Simulation summary

Crystal	Space group	System	Method	Remark	Total magnetic moment per atom [Bohr magnetons per atom]	experiment
MoWIr2Co4	#38	m/n superlattice, m = 1, n = 1	TASK	doubtful	0.47	-
BaSrEuBi2	#10	m/n superlattice, m = 1, n = 1	r2SCAN+SOC	-	1.39	-
InCrFBrCl	#47	m/n superlattice, m = 3, n = 3	PBEsol	-	0.80	-
MnSeTe	-	sheet, two layers, parallel, Se over Se	r2SCAN+rVV10+SOC	-	1.04	-
Cs2MoBr6	#164	-	r2SCAN	-	0.22	-
Eu2Zn4Si3Ge	#38	-	PBEsol	-	1.38	-
ZrMnCoPb	#216	-	LDA	not the ground state; doubtful: the cells may be in different spin or electronic states, so their differences needn't come from the stated change	0.85	-
CoAg2NiAl4	#47	-	r2SCAN	-	0.10	-
Ti2W4MnCo	#115	m/n superlattice, m = 1, n = 1	r2SCAN	-	0.19	-
PuRh3B2	P6/mmm	-	LDA	-	0.88	-
TaRuCoAl	F-43m	-	HSE06	-	0.25	-
UPS	#129	-	LDA	-	0.64	saturation moment per atom = 0.3433 μB (single crystal, 20 K, vibrating-sample magnetometry)
LaFe2Sn2	#139	-	BEEF-vdW	-	1.03	-
CoNi	#129	m/n superlattice, m = 2, n = 2	PBEsol+SOC	-	1.09	Co0.5Ni0.5 (alloy, Fm-3m): saturation moment per atom = 1.14 μB
IrNi3	#44	-	r2SCAN	-	0.64	-
Y3TiO	#221	-	HSE06	doubtful	0.62	-
B2 NdCd	-	-	LDA	-	2.02	-
CaCoAuSiGe	Imm2	1 + 1 superlattice	LDA	-	0.16	-